DFT results

Calculations on Zr2GeSi2 in C2/c with PET-OMat-S (machine-learned potential) yield an average volume per atom of 17.6 Å^3/atom.

With r2SCAN+SOC, we obtain for KTaAs2 in I-42d (-0.8% biaxial strain in the (001) plane) an average volume per atom of 33.6 Å^3/atom.

Calculations on Mg$_{2}$Lu$_{3}$In in P$\bar{3}$m1 with LDA yield an average volume per atom of 23.3 Å^3/atom.

With rev-vdW-DF2, we obtain for YRhAuCu in Pmmm an average volume per atom of 16.9 Å^3/atom.

With r2SCAN+D3(BJ), we obtain for monoclinic NO2 in P21/c (at 2 GPa) an average volume per atom of 11.3 Å^3/atom. When NO2 (P21/c) at ambient pressure is measured, the volume is 13.54 Å³/atom (228 K, diffraction).

With LDA, we obtain for AgAsO$_{3}$ in C2/m an average volume per atom of 11.9 Å^3/atom. Experiment gives AgAsO3 (Pca21) a volume of 13.57 Å³/atom (diffraction).

Calculations on Si$_{3}$C in P$\bar{4}$m2 (+1.6% biaxial strain in the (001) plane) with r²SCAN yield an average volume per atom of 15.0 Å^3/atom.

With r²SCAN, we obtain for AgInGeSe$_{4}$ in I$\bar{4}$ an average volume per atom of 26.7 Å^3/atom.